compound  space group  case  theory  result  expt.
NbGa5  I4/mmm  -  PBE  density ρ 7.10 g/cm³; crystal binding energy relative to isolated atoms 3.53 eV per atom; DOS at E_F 0.26 per eV per atom  -
MnKBr2Cl2  R3, no. 146  -  PBE  volume 35 Å³ per atom  -
SnKSb  P6_3mc, no. 186  -  r²SCAN  formation enthalpy -0.4 eV per atom  -
InNaTe2  I-42d, no. 122  start: r²SCAN  GW (G0W0@r2SCAN)  computed band gap E_g 2.6 eV  -
HfCsO2F  Pmma, no. 51  -  r2SCAN+rVV10  density ρ 7.77 g/cm³; formation energy ΔE_cp relative to the most competing phases 134 meV atom⁻¹; crystal binding energy relative to isolated atoms 6.16 eV per atom  -
Ti3Mg2N5  P-1, no. 2  -  r²SCAN  formation enthalpy -1.6 eV per atom  -
Au2LaGe2  I4/mmm, no. 139  -  r²SCAN  shear modulus G 37 GPa; elastic modulus (E) 99 GPa  -
In2ZnS4  I-42m, no. 121  -  HSE06  computed band gap E_g 1.7 eV  In2ZnS4 (phase not stated): band gap = 2.2 eV
BaCaC2O6  R-3, no. 148  -  r²SCAN  volume 14 Å³ per atom  BaCaC2O6 (P21): volume = 13.45 Å³/atom (diffraction)
Be2Li  Fd-3m, no. 227  -  r²SCAN  shear modulus G 70 GPa; elastic modulus (E) 158 GPa  -
Pr2OSe2  P2_1/c, no. 14  -  r²SCAN  formation enthalpy -2.7 eV per atom  -
Pd2MnO6  P2/m, no. 10  -  the learned potential PET-OMATPES, at its own relaxed structure and not DFT's  mean atomic volume of the MLFF-optimized structure 10.89 Å³ per atom; formation energy from a machine learning potential at its own optimized geometries -0.916 eV per atom; energy relative to competing phases from a machine-learning potential at its own optimized geometries 27 meV atom⁻¹  -